PBE run on CsRbSr2F6 in R3 finished: net spin moment = 0.00 μ_B/atom
PBE run on CoNb5Rh2 in P-4m2 finished: net spin moment = 0.00 μ_B/atom
r2SCAN run on Li5Mn4O10 in P1 finished: net spin moment = 0.00 μ_B/atom
PBE run on NaVCl3 in Pnnm finished: net spin moment = 0.00 μ_B/atom
r2SCAN+D4 run on AlBr8Nb in Cmcm finished: net spin moment = 0.00 μ_B/atom
r2SCAN run on EuMgO8S2 in P-3 (remark: the magnetic order is undecided) finished: net spin moment = 0.58 μ_B/atom
r2SCAN+rVV10 run on BiO6RbTi2 in Imm2 finished: net spin moment = 0.00 μ_B/atom
r2SCAN run on LaO3Y in P21/m finished: net spin moment = 0.00 μ_B/atom
r2SCAN run on H5MgRhRu in P4mm finished: net spin moment = 0.00 μ_B/atom
r2SCAN run on Mg2O4Si in I-42d finished: net spin moment = 0.00 μ_B/atom
r2SCAN run on B2Ni6Sc3Si in R-3m finished: net spin moment = 0.00 μ_B/atom
r2SCAN run on CaCu5-type Pt5Sr finished: net spin moment = 0.00 μ_B/atom
r2SCAN+D3 run on AlLuO3 in R-3c finished: net spin moment = 0.00 μ_B/atom
r2SCAN+rVV10 run on BeCa2N4Re in I-4 finished: net spin moment = 0.00 μ_B/atom
r2SCAN run on AsV in P63/mmc finished: net spin moment = 0.00 μ_B/atom
r2SCAN run on Mn2CoAsN in I4/mcm finished: net spin moment = 0.00 μ_B/atom
PBE run on Eu2GeS4 in Ama2 finished: net spin moment = 2.00 μ_B/atom
r2SCAN run on PdSn3 in Cmce finished: net spin moment = 0.00 μ_B/atom
PBE run on AgBiK2 in I4/mmm finished: net spin moment = 0.00 μ_B/atom
r2SCAN run on Bi4Nd3Pt3 in I-43d (remark: 4f moments left out) finished: net spin moment = 0.00 μ_B/atom
r2SCAN run on Lu3Pt5Be2Al4 in Immm finished: net spin moment = 0.00 μ_B/atom
r2SCAN+U run on Bi2CoFeO6 in Pmn21 finished: net spin moment = 0.00 μ_B/atom
PBE run on NiY3 in Pnma finished: net spin moment = 0.00 μ_B/atom
PBE run on CsRbCl2 in Fm-3m finished: net spin moment = 0.00 μ_B/atom
r2SCAN run on UCoGe in Pnma (remark: the magnetic order is undecided) finished: net spin moment = 0.38 μ_B/atom [observed: saturation moment per atom = 0.02333 μB (orthorhombic TiNiSi-type, 2 K, magnetization)]
r2SCAN+U run on CoLi3O6 in R-3m (remark: the magnetic order is undecided) finished: net spin moment = 0.00 μ_B/atom
r2SCAN+D4 run on AlCl2ScTe2 in P3m1 finished: net spin moment = 0.00 μ_B/atom
PBE run on ScNi4Sn in F-43m finished: net spin moment = 0.00 μ_B/atom
r2SCAN run on MnO3V in Cc finished: net spin moment = 1.20 μ_B/atom
r2SCAN+rVV10 run on BCsH4O4 in C2 finished: net spin moment = 0.00 μ_B/atom
r2SCAN+D4 run on As4Se3 in Pnma finished: net spin moment = 0.00 μ_B/atom
r2SCAN run on O5Sr2V2 in P4/mmm finished: net spin moment = 0.00 μ_B/atom